DFT results

Y₂Ta₂GeSi (P4mm, no. 99)
functional: r²SCAN
theoretical band gap: 0.00 eV

TaNO (I41md), -4.5% biaxial strain in the (001) plane, other dimensions held
functional: LC-ωPBE
theoretical band gap: 8.02 eV
experiment: TaNO (phase not stated): band gap = 2.4 eV (n-type)

L12 TiPt₃ (Pm3̄m, no. 221), -2% uniaxial strain along [111]
functional: r²SCAN
theoretical band gap: 0.00 eV

LaPdGe₂Si (I4mm, no. 107)
functional: TM
theoretical band gap: 0.00 eV

Ta4Cr (R-3m), on the lattice of V4Cr
functional: r²SCAN
theoretical band gap: 0.00 eV

Cs₂SrSn₂S₄ (C2/m, no. 12)
functional: DD-r2SCANH
theoretical band gap: 1.88 eV

YNiAs (P6̄m2, no. 187)
functional: HISS
theoretical band gap: 0.00 eV

Hf₃NiN (Cmcm, no. 63)
functional: AM05
theoretical band gap: 0.00 eV

AlSiP (P3m1)
functional: B3LYP
theoretical band gap: 2.50 eV

ferroelectric LiNbO₃ (R3c, no. 161), +1% biaxial strain in the (0001) plane
functional: MN12-SX
theoretical band gap: 5.35 eV
experiment: unstrained LiNbO3 (R3c): optical gap = 3.83 eV (optical absorption)

spinel MgTi₂O₄, -1% uniaxial strain along [001]
functional: PBEsol
theoretical band gap: 0.00 eV

Nb₂Ru (I4/mmm, no. 139)
functional: PBEsol+DMFT
theoretical band gap: 0.00 eV